Calculated properties

| compound | space group | theory | remark | result | observed |
|---|---|---|---|---|---|
| WNbS2Se2 | Amm2 | HSE03 | - | density of states within about 0.4 eV of the Fermi level 0.405 states/eV per atom | - |
| KNa3N4Cl2 | Cm | PBEsol | - | density of states within about 0.4 eV of the Fermi level 0.429 states/eV per atom; shear modulus (Hill average) 12.22 GPa; Young's modulus (Hill average) 31.32 GPa; highest zone-centre vibration of the computed cell 1882 cm⁻¹; energy of mixing from K2N2Cl and Na2N2Cl in the C2/m structure 11.58 meV/atom; Poisson's ratio (Hill average) 0.281 | - |
| L12 Fe3Ge | - | LDA | - | density of states within about 0.4 eV of the Fermi level 1.115 states/eV per atom; spin polarisation near the Fermi level -50.14 %; largest spin moment on one atom 2.000 μB | ordered moment 2.2 μB (for Fe, by magnetisation measurements) |
| zinc diarsenide | P-3m1, #164 | PBEsol | doubtful | density of states within about 0.4 eV of the Fermi level 0.386 states/eV per atom | - |
| cobalt distannide | I4/mcm, #140 | PBEsol | - | density of states within about 0.4 eV of the Fermi level 0.563 states/eV per atom; Drude plasma energy (mean over directions) 4.532 eV; Drude plasma energy (in the basal plane) 4.892 eV; Drude plasma energy (along c) 3.708 eV; resistivity times mean free path, ρλ (mean over directions) 13.87 10⁻¹⁶ Ω m²; resistivity times mean free path, ρλ (in the basal plane) 12.08 10⁻¹⁶ Ω m² | - |
| ScZrCoZn | P4mm, #99 | WC | - | density of states within about 0.4 eV of the Fermi level 0.807 states/eV per atom; spin polarisation near the Fermi level 1.43 %; largest spin moment on one atom 0.862 μB | - |
| Au3SnSb2 | Fmmm, #69 | HISS | - | density of states within about 0.4 eV of the Fermi level 0.363 states/eV per atom | - |
| CuBiIn4 | P4/mmm, #123 | PBEsol | - | density of states within about 0.4 eV of the Fermi level 0.415 states/eV per atom; highest zone-centre vibration of the computed cell 169.2 cm⁻¹ | - |
| Cu4Ag4Ge | I4/mmm | LDA | - | density of states within about 0.4 eV of the Fermi level 0.293 states/eV per atom | - |
| Al3GaN2As2 | Cmm2, #35 | r2SCAN | - | density of states within about 0.4 eV of the Fermi level 0.139 states/eV per atom | - |
| ScHfGe4 | Pm, #6 | BEEF-vdW | - | density of states within about 0.4 eV of the Fermi level 0.318 states/eV per atom | - |
| ZrNb5N6 | P-6m2, #187 | HSE06 | - | density of states within about 0.4 eV of the Fermi level 0.174 states/eV per atom | - |